Formula & Space group & Method & Remark & Result & experiment \\
\hline
lorandite (TlAsS₂) & - & vdW-DF3-opt2 & - & a 6.090 Å; lattice constant b 11.379 Å; c-axis lattice parameter 12.301 Å; lattice angle β 104.64 degrees & - \\
wadeite-type K₂Si₄O₉ & - & revTPSS & - & a 6.649 Å; c-axis lattice parameter 9.593 Å & a = 6.612, c = 9.51 Å (high-pressure phase K2SiSi3O9) \\
Pt₂B & P6₃/mmc & GGA-PBE & - & a 2.940 Å; c-axis lattice parameter 10.420 Å & - \\
A15 PbNb₃ & Pm3̄n & SCAN & - & a 5.336 Å & a = 5.27 Å (Cr3Si type) \\
Al₂Gd & Fd3̄m & vdW-DF3-opt2 & - & a 7.869 Å & a = 7.9 Å (powder) \\
RbInS2 & C2/c & DFT-LDA & - & a 10.899 Å; lattice constant b 10.899 Å; c-axis lattice parameter 15.265 Å; lattice angle β 100.17 degrees & a = 11.065, b = 11.064, c = 15.58 Å (single crystal, 153 K, single-crystal X-ray diffraction, on the paper's own axes) \\
Zn₂SiO₄ & R3̄ & revTPSS & - & a 14.053 Å; c-axis lattice parameter 9.338 Å & a = 13.96, c = 9.35 Å (S1_3 type) \\
HgCl2 & Pnma & revPBE & it relaxed far from the starting structure & a 15.693 Å; lattice constant b 8.480 Å; c-axis lattice parameter 4.821 Å & a = 12.735, b = 5.963, c = 4.325 Å (diffraction, on the paper's own axes) \\
NiYGe₃ & Cmmm & PBE+D3 & - & a 4.063 Å; lattice constant b 21.507 Å; c-axis lattice parameter 4.039 Å & a = 4.06, b = 21.529, c = 4.063 Å (SmNiGe3-type orthorhombic, powder XRD, on the paper's own axes) \\
Cr₅B₃ & I4/mcm & RPBE & - & a 5.466 Å; c-axis lattice parameter 10.009 Å & a = 5.478, c = 10.092 Å (powder, X-ray diffraction) \\
rock-salt ZrN & Fm3̄m & vdW-DF-cx & - & a 4.563 Å & a = 4.58 Å (NaCl type) \\
ThOS & P4/nmm & DFT-LDA & - & a 3.915 Å; c-axis lattice parameter 6.649 Å & a = 3.963, c = 6.746 Å (PbFCl type) \\
tetragonal Nb₅Ge₃ & - & vdW-DF2 & - & a 10.419 Å; c-axis lattice parameter 5.300 Å & a = 10.148, c = 5.152 Å (α, Mo5Si3 type) \\
C14 Mn₂Sc & P6₃/mmc & AM05 & - & a 4.827 Å; c-axis lattice parameter 7.932 Å & a = 5.033, c = 8.278 Å (MgZn2 type (C14)) \\
chalcopyrite AgInS2 & I-42d & RPBE & - & a 6.026 Å; c-axis lattice parameter 11.630 Å & a = 5.828, c = 11.19 Å (chalcopyrite, L.T., 298 K) \\
orthorhombic MnGdO₃ & - & rev-vdW-DF2 & - & a 5.656 Å; lattice constant b 7.593 Å; c-axis lattice parameter 5.314 Å & a = 5.318, b = 5.866, c = 7.431 Å (orthorhombic distorted perovskite (Pbnm), single crystal, Pbnm setting, on the paper's own axes) \\
rock-salt NaH & - & GGA-PBEsol & - & a 4.795 Å & a = 4.88 Å (rock salt, X-ray diffraction) \\
kagome Fe3Sn2 & R-3m & BEEF-vdW & - & a 5.367 Å; c-axis lattice parameter 19.928 Å & a = 5.344, c = 19.845 Å (rhombohedral) \\
spinel Cr₂ZnO₄ & - & B3LYP & - & a 8.395 Å & a = 8.33 Å (H1_1 (spinel type), diffraction) \\
spinel Fe₂GeO₄ & - & GGA-PBEsol & - & a 8.340 Å & a = 8.411 Å (spinel) \\
IrSe2 & Pnma & r2SCAN+D3 & - & a 21.026 Å; lattice constant b 3.746 Å; c-axis lattice parameter 5.948 Å & a = 20.94, b = 3.74, c = 5.93 Å (diffraction, on the paper's own axes) \\
Heusler Ru2MnSi & Fm-3m & HSEsol & - & a 5.844 Å & a = 5.887 Å (L21, 298 K) \\
BiAgP₂Se₆ & R3̄ & MS2 & - & a 6.668 Å; c-axis lattice parameter 42.345 Å & a = 6.652, c = 39.615 Å (single crystal, 298 K, single-crystal X-ray diffraction) \\
Ni & Fm-3m & r2SCANh & - & a 3.478 Å & a = 3.52 Å (cubic, 300 K) \\
T1-Mo₅Si₃ & - & r2SCAN+D4 & - & a 9.618 Å; c-axis lattice parameter 4.881 Å & a = 9.648, c = 4.913 Å (W5Si3 type) \\
Cr₂₃C₆ & Fm3̄m & optB86b-vdW & - & a 10.489 Å & a = 10.6 Å \\
AlNb₂C MAX phase & - & optB88-vdW & - & a 3.123 Å; c-axis lattice parameter 13.899 Å & a = 3.106 Å (powder, X-ray diffraction) \\
Bi₂Ca & Cmcm & revPBE+D3 & - & a 4.674 Å; lattice constant b 16.604 Å; c-axis lattice parameter 4.512 Å & a = 4.721, c = 4.619 Å (ZrSi2-type orthorhombic, 273 K, Cmcm setting, powder X-ray diffraction, on the paper's own axes) \\
ZrSe₃ & P2₁/m & r2SCAN+D3 & - & a 5.429 Å; lattice constant b 3.759 Å; c-axis lattice parameter 9.479 Å; lattice angle β 97.48 degrees & a = 5.415, b = 3.753 Å (monoclinic quasi-1D ZrSe3, 300 K, powder XRD, on the paper's own axes) \\
zvyagintsevite (PbPd₃) & - & r2SCAN+rVV10 & - & a 4.050 Å & a = 4.021 Å (Cu3Au type, alloy in PbPd3 + Pd3Pb2 two-phase field, X-ray diffraction) \\
Ba3Ta2Se9 & P21/c & r2SCAN meta-GGA & - & a 7.433 Å; lattice constant b 12.557 Å; c-axis lattice parameter 17.756 Å; lattice angle β 97.15 degrees & a = 7.358, b = 12.374, c = 17.593 Å (monoclinic Ba3TM2Se9 type, 273 K, single-crystal XRD, on the paper's own axes) \\
skutterudite CoAs₃ & Im3̄ & rVV10 & - & a 8.367 Å & a = 8.206 Å (skutterudite, 298 K) \\